## USb in Pm-3m, (110) surface, 13.0 Å film
LDA results
density of states N(E) averaged over approximately EF ± 0.2 eV: 3.352 states/eV per atom
spin polarization near EF: 80.44 %
largest local magnetic moment (spin contribution): 2.394 Bohr magnetons

## Bi2AsS2 in C2/m, (010) surface, 4.0 Å film
HSE06 results
calculated band gap: 1.62 eV

## GaS in R-3m, No. 166, substitutional B impurity at the S site, on 1 of 14 sublattice sites
rev-vdW-DF2 results
calculated largest gap near EF: 0.895 eV
calculated E_gap (HOMO-LUMO): 0.000 eV
experimental value: GaS (3-layer polytype, R-3m): band gap = 2.55 eV (film, room-temperature photoluminescence)

## Zr3O, thin (11-20)-oriented layer, ~11 Å thick, outermost Zr replaced by Ti
HSE06 results
calculated band gap: 0.00 eV

## Rh3Co4(11-20) in R3m, No. 160, d_slab = 5.2 Å
PBEsol results
work function: 4.66 eV

## Au3Cu in Pm-3m, No. 221, substitutional Ta impurity at the Au site, on 1 of 24 sublattice sites
N12 results
remark: doubtful: it includes the strain energy of another functional's geometry
substitution energy E_sub: 0.82 eV

## Ga4Al2AsSb5 in P1, No. 1, substitutional In impurity at the Ga site (next to 4 Sb), on 1 of 12 sublattice sites
r²SCAN results
substitution energy E_sub: 0.13 eV

## KMgTlSiTe4 in I222, No. 23
HSE06 results
calculated largest gap near EF: 2.368 eV
calculated E_gap (HOMO-LUMO): 2.368 eV

## HfNbPtS6 in P3m1, No. 156, neutral interstitial Pt, 36-atom supercell, elemental reference states
rMS-RPBEl results
remark: doubtful: it includes the strain energy of another functional's geometry
formation energy: 1.00 eV

## SrIr5Zn7 in C2, neutral Zn vacancy (next to 4 Ir, 1 Sr and 5 Zn), 26-atom cell, from the pure elements
PET-OMAD-S (machine-learned potential) results
formation energy: 1.51 eV

## Sr2CaAg3 in P-3m1
PET-OMAD-S (machine-learned potential) results
second-order elastic constant C44: 16.05 GPa
polycrystalline Poisson's ratio ν (Hill average): 0.285
polycrystalline longitudinal elastic wave velocity vl: 3.189 km s⁻¹
polycrystalline transverse sound velocity: 1.750 km s⁻¹
Debye temperature from elastic constants: 193.6 K

## ScFeSi in I4/mmm, No. 139
r²SCAN results
density of states N(E) averaged over approximately EF ± 0.2 eV: 0.523 states/eV per atom
Voigt–Reuss–Hill shear modulus: 74.17 GPa
Young's modulus E in the Hill approximation: 183.4 GPa
second-order elastic constant C11: 248.2 GPa
second-order elastic constant C12: 43.22 GPa
second-order elastic constant C13: 70.65 GPa